Formula  Space group  Case  experiment  Theory  Remark  Calculated band gap [eV]
SnPb3C2Ge2  P3m1  (11-20) surface, 10.3 Å film  -  DFT (PBE)  -  0.0
CaCrO4  I41/amd  -  -  HSE03  -  3.3
Al4As3Sb  Cm  (010)-oriented surface, 8.2 Å film  -  HSE06@PBE  -  1.7
MnP-type platinum monosilicide  -  (100)-oriented surface, 8.4 Å film  bulk PtSi (B31, Pnma): band gap = 0 eV (a metal, no gap)  DFT-LDA  -  0.0
Ge2SSe  Pmc2_1  -  Ge2SSe (alloy, Pnma): band gap = 1.28 eV (optical absorption)  DFT-LDA  -  0.6
HfPd2  -  (110) film, about 10 Å thick, with Au for the outermost Pd  -  DFT (PBEsol)  -  0.0
4H-zinc monosulfide  P6_3mc  (10-10)-oriented surface, 13.3 Å film  bulk ZnS (4H, P63mc): band gap = 3.85 eV  HSEsol  -  2.9
t-hafnium(IV) oxide  -  -  HfO2 (phase not stated): band gap = 5.9 eV  HSE06@PBE  -  6.3
TiZrBa2O6  P4/mmm  -  TiZrBa2O6 (alloy, Pm-3m): band gap = 3.3 eV (diffuse reflectance)  r2SCAN meta-GGA  -  2.6
SnMg2SiO6  R3  -  -  DFT (PBEsol)  -  3.3
α-germanium(II) selenide  -  2D form, 2 layers  GeSe (Pnma): band gap = 1.26 eV (nanostructure, 4 layers, diffuse reflectance)  HSE06@PBE  -  1.5
HfSnSe4  -  sheet  -  HSEsol  doubtful: the step to a band edge, which was taken from another method's bands, may not hold here  0.0
B2 FeRh  Pm-3m  -  -  WC  -  0.0
SnHgNa2  F-43m  (110)-oriented surface, 7.6 Å film  -  DFT (PBEsol)  -  0.0
Sn4Cu  Ccce  (110)-oriented surface, 8.3 Å film  -  PBE+D3  -  0.0
tetragonal dicopper sulfide  -  (001)-oriented surface, 7.8 Å film  Cu2S (P21/c): band gap = 1.2 eV (p-type)  DFT (PBEsol)  -  0.9